Q: What does LDA give for CdZn$_{5}$O$_{6}$ in P3m1 (-0.5% biaxial strain in the (0001) plane) (remark: doubtful: the gap is so narrow that the bands may be crossed or inverted)?
A: The theoretical band gap is 0.10 eV.

Task: estimate the r2SCAN+rVV10 result for ordered Ga$_{0.5}$Al$_{0.5}$Sb in Cm (+0.8% uniaxial strain along [001]).
Answer: theoretical band gap 0.67 eV

Task: estimate the PBE result for Ru$_{7}$Ni$_{3}$ in Amm2.
Answer: theoretical band gap 0.00 eV

Q: What does PBE give for ordered HfSiSe$_{0.5}$S$_{0.5}$ in P4mm?
A: The theoretical band gap is 0.00 eV.

As measured, unstrained WSe2 (2H, P63/mmc) has a band gap of 1.3 eV (time-resolved ARPES).
Task: estimate the HSE06@PBE result for 2H-WSe$_{2}$ (+3.6% biaxial strain in the (0001) plane, other dimensions held).
Answer: theoretical band gap 1.25 eV

Task: estimate the rev-vdW-DF2 result for PI$_{3}$ in R-3 (at 4 GPa).
Answer: theoretical band gap 1.42 eV

Task: estimate the PBEsol result for La$_{2}$CoO$_{4}$ in I4/mmm (+1.2% biaxial strain in the (001) plane).
Answer: theoretical band gap 0.00 eV

Q: What does HSEsol give for Na$_{2}$CrO$_{4}$ in Cmcm?
A: The theoretical band gap is 4.11 eV.

Task: estimate the LAK result for PbZnSSe in P3m1.
Answer: theoretical band gap 1.15 eV

Experiment gives RuSb2 (Pnnm) a band gap of 0.29 eV (marcasite, single crystal, electrical resistivity).
Q: What does PBE+D2 give for marcasite-type RuSb$_{2}$ (remark: doubtful: so small a gap may close between the k-points)?
A: The theoretical band gap is 0.02 eV.

Q: What does HSE03 give for ordered CdSe$_{0.375}$Te$_{0.625}$ in Pm?
A: The theoretical band gap is 0.95 eV.

Q: What does HSE06@PBE give for HfSnGe$_{4}$Si$_{2}$O$_{16}$ in C2/m (+4.5% shear strain between [001] and [010])?
A: The theoretical band gap is 4.01 eV.

Task: estimate the RPBE result for ordered Hf$_{0.2}$Zr$_{0.4}$Ti$_{0.4}$N in R-3m (-2% uniaxial strain along [0001]).
Answer: theoretical band gap 0.00 eV

Task: estimate the PBEsol result for MgAuF$_{3}$ in Pm-3m (on the lattice of MgHgF3).
Answer: theoretical band gap 0.00 eV

Q: What does HSE06@PBE give for ordered W$_{0.25}$Mo$_{0.75}$Te$_{2}$ in Pmm2?
A: The theoretical band gap is 1.15 eV.

Task: estimate the PBEsol result for In3AlSb4 in Pm (-2% uniaxial strain along [100]).
Answer: theoretical band gap 0.00 eV

Task: estimate the SCAN result for LiAg$_{3}$ in I4/mmm (+1% biaxial strain in the (001) plane).
Answer: theoretical band gap 0.00 eV

Task: estimate the HSE06 result for Ge$_{2}$As$_{2}$STe$_{4}$ in R3m (+2% biaxial strain in the (0001) plane).
Answer: theoretical band gap 0.60 eV

Task: estimate the LAK result for ordered Hf$_{0.25}$Zr$_{0.75}$N in C2/m (+2.4% uniaxial strain along [010], other dimensions held).
Answer: theoretical band gap 0.00 eV

Task: estimate the LDA result for MoReS2Te2 in Pm (at 2 GPa).
Answer: theoretical band gap 0.00 eV

As measured, YTaO4 (phase not stated) has an optical gap of 5.0 eV (luminescence excitation spectrum).
Q: What does PBEsol give for YTaO4 in P21/c?
A: The theoretical band gap is 3.65 eV.

Q: What does HSE06@PBE give for YGaAl$_{2}$N$_{4}$ in C2/m (+1% uniaxial strain along [100], other dimensions held)?
A: The theoretical band gap is 3.08 eV.

Q: What does LDA give for AlB$_{2}$As$_{3}$ in P-6m2 (at 1 GPa)?
A: The theoretical band gap is 0.00 eV.

Q: What does LDA give for LiVNBr in P-6m2 (at 6 GPa)?
A: The theoretical band gap is 0.00 eV.

Task: estimate the PBE+D3(BJ) result for HgFI in P-4m2.
Answer: theoretical band gap 0.56 eV

When AgNbO3 (phase not stated) is measured, the band gap is 2.9 eV.
Task: estimate the HSE06@PBE result for T-phase AgNbO$_{3}$.
Answer: theoretical band gap 2.81 eV

Experiment gives unstrained TiO2 (anatase, I41/amd) a band gap of 3.23 eV.
Task: estimate the PBE result for TiO2 in P3121 (on the lattice of GeO2).
Answer: theoretical band gap 3.53 eV

Q: What does PBE+D3(BJ) give for ordered SnSe$_{1.25}$S$_{0.75}$ in Cm (+1.5% uniaxial strain along [001])?
A: The theoretical band gap is 0.68 eV.

Task: estimate the HSE06@PBE result for ordered W$_{0.75}$Mo$_{0.25}$Se$_{2}$ in P-6m2 (+1% uniaxial strain along [11-20]).
Answer: theoretical band gap 1.33 eV

Task: estimate the PBEsol result for ScInSi$_{2}$O$_{7}$ in C2 (at 12 GPa).
Answer: theoretical band gap 3.91 eV

Experimentally, unstrained LiZnN (F-43m) has a band gap of 1.98 eV (photoacoustic spectroscopy).
Task: estimate the PW91 result for Nowotny–Juza LiZnN (+1.6% biaxial strain in the (110) plane).
Answer: theoretical band gap 0.38 eV

In the lab, unstrained GaN (hexagonal, P63mc) shows a band gap of 3.4 eV.
Q: What does PBEsol give for wurtzite GaN in P63mc (+1.5% biaxial strain in the (0001) plane, other dimensions held)?
A: The theoretical band gap is 1.71 eV.